DFT (PBEsol) gives ordered Mg0.5Cd0.25Zn0.25Te0.25Se0.75 (Pmm2, #25) a static εr of 9.1.
HSE06+D3(BJ) predicts that Hf2TiSe3Te3 (P3m1) has a volume of 24.8 Å³/atom.
DFT (PBEsol) predicts that ordered Mg0.5Zn0.5KHF2 (I4/mmm, #139) has an incompressibility of 42 GPa.
DFT (PBEsol) gives Ca2SbBr (R-3m, #166) (remark: doubtful) a CBM effective mass of 0.26 m0.
HSE06 hybrid DFT predicts that SrCa2Au3 (P4/mmm, #123) has an incompressibility of 44 GPa.
HSE06 hybrid DFT predicts that TiAl2 (P6_222, #180) has a volume of 16.7 Å³/atom. As measured, TiAl2 (Cmmm) has a volume of 16.09 Å³/atom (diffraction).
PET-OMAD-S (machine-learned potential) gives ZnInAlS4 (I-4, #82) a volume of 21.7 Å³/atom.
DFT (PBEsol) predicts that ZrTaVSi6 (P2, #3) has a lowest Γ-point phonon frequency excluding acoustic modes (imaginary reported as negative) of 113.9 1/cm, a total EPC strength λ of 0.227 and an electron mean free path λ (300 K) of 14.23 nm.
HSE06 hybrid DFT gives Ti3MoSi2 (P-3m1) (on the lattice of Ti3MoAl2) a DOS within ~0.2 eV of EF of 0.559 states/eV per atom.
MVS gives BiSbTe3 (P2_1/m, #11) a calculated minimum direct energy gap of 1.068 eV.
SevenNet-0 (machine-learned potential) predicts that Mo5IrAl2 (P-4m2, #115) has an incompressibility of 254 GPa.
HSE06 hybrid DFT predicts that K2NaI3 (Immm, #71) has a heat of formation of -1.61 eV atom⁻¹.
HSE06 hybrid DFT predicts that TiPt2Ni (P4/mmm, #123) (remark: without LO-TO splitting) has a highest-frequency Γ mode without LO–TO splitting of 225 1/cm.
GAM gives CuInSn (R-3m) a calculated band-gap energy of 0.00 eV.
BLYP predicts that LiCu2VSe4 (P-42m, #111) (remark: without LO-TO splitting) has a highest-frequency Γ mode without LO–TO splitting of 370 1/cm.
TASK gives Ca2V2O7 (calcium pyrovanadate) (P-1, #2) a calculated minimum direct energy gap of 3.610 eV. When it is measured, the band gap is 2.67 eV (powder, UV-visible absorption edge).
PET-OMat-S (machine-learned potential) predicts that Y2ZrAg3 (P-3m1) has a heat of formation of -0.19 eV atom⁻¹.
HISS+SOC gives Ir3Ga2B (Pmm2) a volume of 12.9 Å³/atom.
HSE06 hybrid DFT gives B27 titanium monosilicide (+3.38% shear strain between [100] and [010]) a lowest Γ-point phonon frequency excluding acoustic modes (imaginary reported as negative) of 176.4 1/cm.
r2SCAN meta-GGA gives Pd2P4S11O (P2) a CBM effective mass of 1.10 m0.
r2SCAN meta-GGA predicts that PbSn2ZnSe2S2 (Cm, #8) has a density ρ of 5.580 g/cm³, an average nearest-neighbor distance of 2.545 Å, a lattice constant a of 15.74 Å, a b-axis length of 4.062 Å, a unit-cell edge length c of 7.089 Å and a β angle of the conventional unit cell of 106.1 degrees.
rSCAN gives Ag3TeO4F (P-43m, #215) a calculated band-gap energy of 0.00 eV.
r²SCAN+D3(BJ) gives β-vanadium pentoxide a calculated band-gap energy of 1.81 eV. Measurements on V2O5 (orthorhombic Pmmn) find an optical gap of 2.11 eV (powder, 300 K, UV-vis diffuse reflectance).
mBEEF predicts that Cd2Y (Fd-3m) has a heat of formation of -0.38 eV atom⁻¹.